## Rb2ZrF6 [P-3m1]
DFT-HSE06 results
calculated least direct gap: 9.21 eV

## tetragonal CsAuCl3 perovskite [I4/mmm]
DFT-PBEsol results
energy of formation: -1.12 eV per atom

## Th2S3 [Pnma]
r²SCAN0 results
volume: 23.4 Å³ per atom
lab value: volume 23.61 Å³/atom (diffraction)

## HgTe [F-43m]
PBE+D3 results
remark: without LO-TO splitting
top optical phonon: 108 cm⁻¹
lab value: HgTe (zinc blende, F-43m): highest zone-centre phonon 116 cm⁻¹ (film, 1.5 K, resonant Raman scattering)

## Na2Be4(B2O5)(BO3)2 [P1], on the r2SCAN structure
G₀W₀@HSE06 results
calculated least direct gap: 9.02 eV

## FeI2 [P-3m1]
vdW-DF-cx results
lattice constant a: 3.925 Å
lattice constant c: 6.602 Å
lab value: a = 4.04, c = 6.74 Å (CdI2 type)

## zinc tantalate [P4$_2$/mnm, No. 136]
HSEsol results
calculated band gap: 4.51 eV
lab value: ZnTa2O6 (Pbcn): band gap 4.36 eV

## bcc elemental tantalum
revTPSS results
bulk modulus: 210 GPa
lab value: bulk modulus 194 GPa (bcc, isothermal, Birch-Murnaghan fit, static compression)

## Pb$_2$NbO$_2$(SeO$_3$)$_2$Cl [P2$_1$, No. 4]
DFT-HSE06 results
energy of formation: -1.45 eV per atom

## Cu3Au-type Pd$_3$Pb
rVV10 results
energy of formation: -0.26 eV per atom
lab value: formation enthalpy -118 kJ/mol (give or take 0.032, by direct synthesis calorimetry)

## osmium(IV) oxide [P4$_2$/mnm, No. 136]
PBE+D3 results
net moment: 0.00 μB per atom

## Na$_2$SrGeS$_4$ [R3c, No. 161]
vdW-DF3-opt2 results
energy of formation: -1.26 eV per atom

## α-MnAs [P63/mmc]
PBE0 results
lattice constant a: 3.811 Å
lattice constant c: 5.936 Å
lab value: a = 3.716, c = 5.704 Å (hexagonal)

## SrAuSi$_3$ [I4mm, No. 107]
BEEF-vdW results
volume: 19.8 Å³ per atom

## chromium tetraphosphide [C2/c, No. 15]
HSE06+D3 results
Debye temperature: 622 K

## Bi$_4$O$_3$(BO$_3$)$_2$ [P2$_1$/c, No. 14]
r²SCAN+rVV10 results
lattice constant a: 11.080 Å
lattice constant b: 6.578 Å
lattice constant c: 11.035 Å
cell angle β: 91.08 degrees